DFT results

Within HSE06, CsMgAuSeS [C2/m] is found to have a calculated band-gap energy of 3.13 eV.
GeSi2C2Sn [I-4m2] was studied in LDA, where its lowest q = 0 optical phonon frequency ν_opt (minus sign if imaginary) equals 119.4 cm-1.
Within HSE06, MgGa2TiO6 [R3] (on the lattice of MgAl2TiO6) (remark: without LO-TO splitting) is found to have a highest Γ-point phonon frequency of 778 cm-1.
Within PBEsol, CsCl-type LuZn is found to have a ΔE_f of -0.34 eV atom⁻¹.
YAlO3 [R-3c] (+2.4% biaxial strain in the (0001) plane, other dimensions held) was studied in PBEsol, where its E_strain equals 18.11 meV atom⁻¹ and its average in-plane normal stress (+ tensile, − compressive) equals 11.86 GPa.
CdPbGeO4 [Pmc2_1] was studied in PBEsol, where its DOS within ~0.4 eV of E_F equals 0.135 states/eV per atom.
Measurements on MnSb2 (Pnnm) find an ordered moment of 2.7 μB (for Mn, 4 K, powder neutron diffraction). MnSb2 [I4/mcm] was studied in PBEsol+SOC, where its DOS within ~0.2 eV of E_F equals 0.536 states/eV per atom, its largest on-site spin moment equals 3.240 μ_B and its maximum absolute local orbital moment equals 0.039 μ_B.
Within PBEsol, Pb2SnZnSe4 [Pm] (on the lattice of Pb2SnZnS4) (remark: doubtful) is found to have an average high-frequency dielectric constant of 12.82 and an orientationally averaged refractive index in the long-wavelength limit of 3.581.
CsCaInBr2Cl4 [C2] was studied in r2SCAN, where its calculated band-gap energy equals 3.90 eV.
Pd2Cu3In3 [P-62m] was studied in SOGGA11, where its cell volume per atom equals 17.7 Å³/atom.
ordered TcAs1.5P2.5 [P1] was studied in PET-OMat-S (machine-learned potential), where its Hill-averaged shear modulus G_H equals 76.49 GPa, its Young's modulus E in the Hill approximation equals 189.8 GPa, its Poisson's ratio (Voigt–Reuss–Hill average) equals 0.240, its longitudinal wave speed c_L in a polycrystal equals 6.385 km s⁻¹, its transverse elastic wave velocity in the polycrystal equals 3.733 km s⁻¹ and its Θ_D (elastic) equals 475.5 K.
Within MS0, In2AlGaTe2Se2 [P1] is found to have an electron band mass of 0.27 m_0.